r2SCAN+rVV10 predicts that BiSn4Te3 in I4/mmm has a cell volume per atom of 31 Å^3/atom.

PBE0 predicts that orthorhombic AlO<sub>3</sub>Y in Pnma has a cell volume per atom of 10 Å^3/atom. When AlO3Y (P63/mmc) is measured, the volume is 12.34 Å³/atom (diffraction).

rev-vdW-DF2 predicts that CdSbAs in R3m has a cell volume per atom of 25 Å^3/atom.

hybrid DFT (HSE06) predicts that orthorhombic Ag<sub>2</sub>HfTe<sub>4</sub>Tl<sub>2</sub> in C222 has a cell volume per atom of 34 Å^3/atom.